Simulation summary

## K1 O2 Sc1 [#194], 10 GPa
HSE06 results
atomic volume: 12.7 Å³/atom

## WMn2B4 [Immm], +4.5% biaxial strain in the (010) plane
r²SCAN results
magnetic moment per atom: 0.70 μ_B/atom

## USb2 [P4/nmm], +1% uniaxial strain along [110]
HSE06 results
calculated VBM–CBM gap: 0.00 eV
experiment: unstrained USb2 (P4/nmm): band gap = 0 eV (a metal, no gap)

## aluminum niobate (AlNbO4) [#18]
GGA-PBEsol results
CBM effective mass: 1.22 m₀

## C2H4Sb4 [#14], under biaxial strain of -1% in the (010) plane
r²SCAN+D3(BJ) results
density of states N(E) averaged over approximately EF ± 0.4 eV: 0.140 states/eV per atom
E(ε) − E(0): 0.682 meV/atom
average of the two in-plane principal stresses (tension taken as positive): -0.632 GPa

## Ni6SiGe [I4/mmm]
GGA-PBEsol results
atomic volume: 10.7 Å³/atom

## ordered Mg0.4Hg0.2Zn0.4S [#119]
GGA-PBEsol results
heat of formation: -0.91 eV per atom

## S1 Sc3 [#63], +3% uniaxial strain parallel to [010]
r²SCAN results
density of states N(E) averaged over approximately EF ± 0.2 eV: 0.839 states/eV per atom
E(ε) − E(0): 4.845 meV/atom
uniaxial stress σ (positive in tension): 2.889 GPa

## B1 C1 Co2 Rh2 Y4 [#139], -1% uniaxial strain parallel to [001]
GGA-PBEsol results
a-axis length: 6.940 Å
c: 7.123 Å
mass density: 6.798 g/cc
nearest-neighbor distance averaged over all atoms: 2.283 Å
d_min(Co–first shell): 1.756 Å
first-shell Co bond distance (max.): 1.805 Å

## Sr2PdLi [P4/mmm]
SCAN results
density of states N(E) averaged over approximately EF ± 0.2 eV: 0.671 states/eV per atom
average Fermi velocity: 4.813 10⁵ m/s

## Co4 Mn3 Sn1 [#123]
SevenNet-l3i5 (machine-learned potential) results
heat of formation: 0.01 eV per atom

## Hf1 S8 Sn2 V1 [#156]
rev-vdW-DF2 results
heat of formation: -0.89 eV per atom

## Br2 Cl1 Ti1 [#38], under biaxial strain of +0.5% in the (100) plane
PBEsol+DMFT results
largest persistent d-electron local moment in the paramagnet: 0.525 μ_B
largest instantaneous d-shell magnetic moment: 1.433 μ_B
m*/m_band: 1.633

## ordered Cd0.625Zn0.375S0.875Te0.125 [#8]
CAM-B3LYP results
calculated lowest direct band-gap energy E_dir: 4.624 eV

## ordered Sn0.4Ge0.6Se0.4Te0.6 [#44], +3% uniaxial strain parallel to [001]
GGA-PBEsol results
atomic volume: 26.9 Å³/atom

## Al1 Co1 Nb1 Ni1 [#216], ε_biax = -1.5% in the (001) plane, all other strains zero
GGA-PBEsol results
density of states N(E) averaged over approximately EF ± 0.2 eV: 1.017 states/eV per atom
average Fermi velocity: 2.089 10⁵ m/s
spin polarisation of the electronic states near the Fermi level: -17.80 %
maximum spin magnetic moment on a single atom: 0.391 μ_B
magnetocrystalline anisotropy energy E_MCA (positive favors an easy axis): -0.004 meV/atom
magneto-crystalline anisotropy energy (MAE) per volume (positive values favour an easy axis): -0.046 MJ/m³

## Al1 Hf3 Ru4 [#166]
HSE06 results
second-order elastic constant C33: 348.7 GPa
second-order elastic constant C44: 121.7 GPa
Poisson's ratio (Hill): 0.279
aggregate compressional wave velocity VP: 5.395 km s⁻¹
polycrystalline transverse sound velocity: 2.987 km s⁻¹
Debye temperature from elastic constants: 393.9 K

## C6 Cl4 O2 [#14], under biaxial strain of +0.75% in the (001) plane
r²SCAN+D3(BJ) results
remark: doubtful
mh* (harmonic average over directions): 2.765 m₀

## F6 Ga1 Y1 [#225]
HSE06+BSE results
lowest direct exciton binding energy: 2.210 eV
spectral position of the lowest-energy bright exciton: 7.324 eV
refractive index at 589 nm including excitonic effects: 1.435

## Co3 Fe1 Zn4 [#123], under biaxial strain of +1.5% in the (001) plane
r²SCAN results
density of states N(E) averaged over approximately EF ± 0.2 eV: 0.417 states/eV per atom
spin polarisation of the electronic states near the Fermi level: -14.07 %
maximum spin magnetic moment on a single atom: 2.740 μ_B
E(ε) − E(0): 2.696 meV/atom
average of the two in-plane principal stresses (tension taken as positive): 2.151 GPa

## Fe5Co6In [Immm], +0.8% biaxial strain in the (001) plane
BEEF-vdW results
density of states N(E) averaged over approximately EF ± 0.4 eV: 0.779 states/eV per atom
spin polarisation of the electronic states near the Fermi level: -59.02 %
maximum spin magnetic moment on a single atom: 2.793 μ_B

## Cd3 S1 Se3 Sn1 [#8]
MACE-MPA-0 (machine-learned potential) results
frequency of the lowest Γ-point optical mode (negative values denote imaginary frequencies): 50.08 cm^-1

## calcium copper oxychloride (Ca2CuO2Cl2) [#139]
GGA-PBEsol results
atomic volume: 15.6 Å³/atom
experiment: volume = 15.99 Å³/atom (diffraction)

## Fe1 Ga2 Ni1 [#123]
v2-sregTM results
density of states N(E) averaged over approximately EF ± 0.2 eV: 0.460 states/eV per atom
average Fermi velocity: 3.428 10⁵ m/s